Ta<sub>4</sub>NbVN<sub>6</sub> (space group P-6) by PBEsol => average volume per atom 10.9 Å^3/atom
trigonal BaSi2 (space group P-3m1), -1.5% biaxial strain in the (0001) plane by r2SCAN (remark: without LO-TO splitting) => maximum zone-center phonon frequency (no LO-TO splitting) 428 cm^-1; vs experiment: BaSi2 (orthorhombic, Pnma): highest zone-centre phonon = 486 cm⁻¹ (film, Raman microscopy)
TaW<sub>3</sub>Se<sub>8</sub> (space group Pmm2), biaxially strained by +1.5% in the (010) plane by PBE+D3(BJ) => average volume per atom 20.7 Å^3/atom
Zn<sub>2</sub>PI, 2D form by PW91+SOC => calculated electronic band gap 1.12 eV
Ni<sub>9</sub>Sn<sub>2</sub>Sb (space group I4/mmm), +1.5% uniaxial strain parallel to [100] by LDA (remark: doubtful: the average over energy may be far from the value at the Fermi level itself, and can even change the other way) => DOS within ~0.4 eV of E<sub>F</sub> 0.900 states/eV per atom
PdPt<sub>2</sub> (space group P6<sub>3</sub>/mmc) by SevenNet-l3i5 (machine-learned potential) => formation enthalpy 0.10 eV per atom
Sn<sub>2</sub>S<sub>3</sub>Se (space group P3m1) by PBE+D3(BJ) => m<sub>e</sub>* 0.33 m_0
CdZnTe<sub>2</sub> (space group P-4m2), +0.8% uniaxial strain parallel to [001] by PBEsol+D3(BJ) => m<sub>e</sub>* 0.08 m_0